Calculated properties

According to PBEsol, CdMg₃Te₄ in #215 has a volume of 33.4 Å³ per atom.

According to PBEsol, SiGe₃O₈ in #71 (under 6 GPa) has a volume of 8.8 Å³ per atom.

At the PET-OMat-S (machine-learned potential) level, AgTa in #65 shows a volume of 17.8 Å³ per atom.

Experiment gives CdSr (Pm-3m) a volume of 32.07 Å³/atom (diffraction). At the SevenNet-l3i5 (machine-learned potential) level, B2 CdSr shows a volume of 33.9 Å³ per atom.

In experiments on unstrained FeB (Pnma), the volume is 8.23 Å³/atom (300 K, diffraction). At the PET-OMat-S (machine-learned potential) level, FeB in Pnma (+2% biaxial strain in the (010) plane) shows a volume of 8.2 Å³ per atom.

According to PBE, Zn2Al5 in C2/m has a volume of 16.2 Å³ per atom.

At the PBEsol level, Nb₄HfN₅ in #71 (under 15 GPa) shows a volume of 10.2 Å³ per atom.

At the PBEsol level, GaBN₂ in #160 shows a volume of 8.6 Å³ per atom.

At the SevenNet-l3i5 (machine-learned potential) level, SrCaSn2O6 in Imm2 shows a volume of 13.4 Å³ per atom.

At the SevenNet-l3i5 (machine-learned potential) level, Fe₂KSe₂ in #139 (under 1.5 GPa) (remark: doubtful: it relaxed to a cell whose proportions differ from the given one's by over 8%) shows a volume of 20.6 Å³ per atom.

According to SevenNet-0 (machine-learned potential), YScGa2O6 in P21/c has a volume of 12.1 Å³ per atom.

At the PET-OMat-S (machine-learned potential) level, WVCN in P2/m shows a volume of 9.6 Å³ per atom.

According to r2SCAN, VMoN2 in P-3m1 (+2% uniaxial strain along [0001]) has a volume of 9.4 Å³ per atom.

According to r2SCAN+D3(BJ), BeIBr in #46 (-1.2% biaxial strain parallel to (001)) has a volume of 30.6 Å³ per atom.

According to r2SCAN, WMo2Si6 in C222 has a volume of 13.3 Å³ per atom.

According to PET-MAD-S 1.6 (machine-learned potential), VNb₂TaN₄ in #160 has a volume of 10.3 Å³ per atom.

Experimentally, ScSe (Fm-3m) has a volume of 20.09 Å³/atom (diffraction). At the LDA level, ScSe in #186 shows a volume of 25.3 Å³ per atom.

According to PBEsol, BaCdSb2 in I4/mmm has a volume of 32.0 Å³ per atom.

At the r2SCAN+D3(BJ) level, W3PtS5Se3 in P3m1 shows a volume of 19.1 Å³ per atom.

At the rev-vdW-DF2 level, MoWSeTe₂S in #156 (+1% biaxial strain parallel to (0001)) shows a volume of 22.3 Å³ per atom.

According to PW91, zinc-blende GaSb in #216 has a volume of 29.8 Å³ per atom.

According to PET-OMat-S (machine-learned potential), WRuO4 in P-421m (+3% biaxial strain in the (001) plane) has a volume of 11.7 Å³ per atom.

According to WC, Ni2AuInSb in P3m1 has a volume of 17.0 Å³ per atom.

According to LDA, GeSc₂TeS₃ in #44 has a volume of 21.2 Å³ per atom.